Crystal & Symmetry & Case & Functional & Theoretical E_gap [eV] & measured \\
\hline
tetragonal RbZnP & #129 & cell parameters taken from KZnP & hybrid DFT (HSE06) & 0.73 & - \\
monoclinic ordered In0.5GaAl0.5NSb & #6 & - & hybrid DFT (HSE06) & 0.00 & - \\
cubic CdHe2HfF6 & #225 & cell parameters taken from CdHe2TiF6 & hybrid DFT (HSE06) & 8.92 & - \\
monoclinic ordered TlCl0.4Br0.6 & #12 & - & hybrid DFT (HSE06) & 2.95 & - \\
orthorhombic YSc2GaN4 & #47 & - & hybrid DFT (HSE06) & 1.61 & - \\
rhombohedral LuScSe2 & #166 & - & DFT (r2SCAN) & 0.00 & - \\
tetragonal AgCu2Ga & #123 & cell parameters taken from RhCu2Ga & BLYP & 0.00 & - \\
cubic ZnCu7 & #225 & - & hybrid DFT (HSE06) & 0.00 & - \\
monoclinic Ca2MgN2 & #12 & (001) in-plane biaxial strain of +1% & AM05 & 0.18 & - \\
CuAuBi3 & P21/m & - & hybrid DFT (HSE06) & 0.00 & - \\
zinc-blende GaAs & #216 & +2.4% axial strain in the [111] direction & SG4 & 0.30 & unstrained GaAs (zincblende, F-43m): band gap = 1.42 eV (297 K, earlier measurement quoted from literature) \\
orthorhombic ordered Mg0.2Cd0.8S & #44 & - & PBE0 & 3.13 & - \\